DFT results

compound	space group	case	expt.	theory	remark	result
K2NaYI6	R3	S substituting for I (site 2 of 2), 1 in 18	-	r²SCAN	-	calculated widest gap near the Fermi level 2.714 eV; calculated gap between filled and empty levels 0.975 eV
Mg2BiPO6	Cmcm, orthorhombic	S(O) (4-fold site), on 1 of 24 sublattice sites	-	HSE06	-	calculated widest gap near the Fermi level 4.196 eV; calculated gap between filled and empty levels 4.196 eV
ordered AuBr0.5I0.5	-	2D sheet	-	HISS	-	calculated widest gap near the Fermi level 3.274 eV; calculated gap between filled and empty levels 3.274 eV
WMo3S3Te5	Pm	-	-	r2SCAN0	-	calculated widest gap near the Fermi level 1.687 eV; calculated gap between filled and empty levels 1.687 eV
K2P3	Fmmm, orthorhombic	As(P) (8-fold site), doped with 8.33% arsenic	-	sX-LDA	doubtful	calculated widest gap near the Fermi level 0.966 eV
HP-clinoenstatite magnesium metasilicate	-	H(O) (4-fold site), on 1 of 24 sublattice sites	undoped MgSiO3 (enstatite, Pbca): band gap 8.8 eV (300 K, normal-incidence specular reflectance)	DD-r2SCANH	doubtful	calculated widest gap near the Fermi level 4.425 eV
ordered CdSe0.6Te0.4	Cm, monoclinic	S(Te) (site 1 of 2), on 1 of 6 sublattice sites	CdSe0.6Te0.4 (hexagonal, P63mc): band gap 1.55 eV (film, optical absorption)	HISS	-	calculated widest gap near the Fermi level 1.296 eV; calculated gap between filled and empty levels 1.296 eV
Hf2ZrS4Se2	P1, triclinic	Sb(Zr), on 1 of 4 sublattice sites	-	HSE06+D3(BJ)	-	calculated widest gap near the Fermi level 0.834 eV; calculated gap between filled and empty levels 0.000 eV
BaCaZnSb2	Cmc21	Ge substituting for Sb (8-fold site), 1 in 12	-	r²SCAN	-	calculated widest gap near the Fermi level 0.340 eV; calculated gap between filled and empty levels 0.000 eV
Ga4NP2As	Pmm2, orthorhombic	neutral P(N), 32 atoms/cell	-	HSE06	-	calculated widest gap near the Fermi level 1.054 eV; calculated gap between filled and empty levels 1.054 eV
Cd4Zn3S7	Imm2, orthorhombic	-	-	PBEsol	-	calculated widest gap near the Fermi level 1.291 eV; calculated gap between filled and empty levels 1.291 eV
15R-silicon carbide	R3m, rhombohedral	-	band gap 3.0 eV (15R, indirect)	HISS	-	calculated widest gap near the Fermi level 3.409 eV; calculated gap between filled and empty levels 3.409 eV
Mg2InSbO6	R3	Bi substituting for Sb, 14.3% Bi	-	HSE06	-	calculated widest gap near the Fermi level 3.752 eV; calculated gap between filled and empty levels 3.752 eV
Ge2As2Te5	P-3m1	-	-	HSE06	-	calculated widest gap near the Fermi level 0.493 eV; calculated gap between filled and empty levels 0.493 eV
Ba2GeSe4	P21/m, monoclinic	Sn(Ge), on 1 of 4 sublattice sites	-	ωB97X	-	calculated widest gap near the Fermi level 7.143 eV; calculated gap between filled and empty levels 7.143 eV
ordered CdS0.5Se0.5	Pmm2, orthorhombic	neutral V(Cd) (next to 4 Se), 24 atoms/cell	-	HSE06	doubtful: the moment doesn't fit the electron count, so bands are partly filled on this k-mesh	calculated widest gap near the Fermi level 1.200 eV; calculated gap between filled and empty levels 0.000 eV; net spin moment of the cell 1.002 μB; largest spin moment on one atom 0.225 μB
ordered Sr0.75Ca0.25O	Pm-3m, cubic	As(O) (next to 2 Ca and 4 Sr), on 1 of 16 sublattice sites	-	HSE06	-	calculated widest gap near the Fermi level 2.126 eV; calculated gap between filled and empty levels 0.976 eV; net spin moment of the cell 1 μB; largest spin moment on one atom 0.560 μB
KBiSTe	R3m, rhombohedral	neutral V(Te), 28 atoms/cell	-	DD-r2SCANH	-	calculated widest gap near the Fermi level 1.925 eV; calculated gap between filled and empty levels 1.925 eV
Ga2AlN3	Cc	-	Ga2AlN3 (alloy, P63mc): band gap 4.09 eV (film, photoluminescence peak)	HSE06	-	calculated widest gap near the Fermi level 3.968 eV; calculated gap between filled and empty levels 3.968 eV
SnP2O6F2	P-3	As substituting for P, 1 in 6	-	HSE06+D3(BJ)	-	calculated widest gap near the Fermi level 6.155 eV; calculated gap between filled and empty levels 6.155 eV
Ra2FeTaO6	Fm-3m, cubic	neutral V(Ra), 40 atoms/cell	-	r2SCAN+rVV10	not the ground state	calculated widest gap near the Fermi level 1.110 eV; calculated gap between filled and empty levels 0.000 eV
wurtzite ZnTe	P63mc	Pb substituting for Zn, 1 in 18	ZnTe (P63mc): band gap 2.3 eV (nanostructure, micro-photoluminescence of single nanowires at room temperature)	PBEsol	-	calculated widest gap near the Fermi level 0.778 eV; calculated gap between filled and empty levels 0.778 eV
ordered Rb0.5Li0.5Br	P4/nmm, tetragonal	-	-	HSE06	-	calculated widest gap near the Fermi level 4.976 eV; calculated gap between filled and empty levels 4.976 eV
SrLaPSe	R3m, rhombohedral	neutral Sr(La), 28 atoms/cell	-	HSE06	-	calculated widest gap near the Fermi level 1.522 eV; calculated gap between filled and empty levels 0.000 eV
Na3TaS4	I-42m	Nb substituting for Ta, 1 in 5	-	HSE06	-	calculated widest gap near the Fermi level 3.621 eV; calculated gap between filled and empty levels 3.621 eV
CaV2O6 (calcium metavanadate)	C2/m, monoclinic	Te(V), doped with 16.7% tellurium	-	RS-DDH	-	calculated widest gap near the Fermi level 2.701 eV; calculated gap between filled and empty levels 1.894 eV; net spin moment of the cell 1 μB; largest spin moment on one atom 0.211 μB
BaAgSeF	P4/nmm, tetragonal	Sr(Ba), on 1 of 8 sublattice sites	-	r2SCAN0	-	calculated widest gap near the Fermi level 3.218 eV; calculated gap between filled and empty levels 3.218 eV
CsF2	I4/mmm	neutral F vacancy (5-fold site), 30-atom cell	-	r2SCAN+D4	-	calculated widest gap near the Fermi level 1.341 eV; calculated gap between filled and empty levels 1.341 eV
α-lead(IV) oxide	Pbcn, orthorhombic	Mg(Pb), doped with 12.5% magnesium	undoped PbO2 (β, P42/mnm): optical gap 1.7 eV	HSE06	doubtful: the moment doesn't fit the electron count, so bands are partly filled on this k-mesh	calculated widest gap near the Fermi level 0.417 eV; calculated gap between filled and empty levels 0.000 eV; net spin moment of the cell 2.25 μB; largest spin moment on one atom 0.458 μB
m-zirconium dioxide	-	Lu(Zr), doped with 25% lutetium	undoped ZrO2 (P21/c): band gap 5.5 eV	r²SCAN	-	calculated widest gap near the Fermi level 3.919 eV; calculated gap between filled and empty levels 0.000 eV
RbSr2O6I	R-3, rhombohedral	S(I), on 1 of 4 sublattice sites	-	HSE06	-	calculated widest gap near the Fermi level 2.661 eV; calculated gap between filled and empty levels 1.130 eV; net spin moment of the cell 1 μB; largest spin moment on one atom 0.161 μB
MgSnFeF6	C2, monoclinic	neutral V(F) (site 1 of 3), 27 atoms/cell	-	HSE03	doubtful	calculated widest gap near the Fermi level 1.764 eV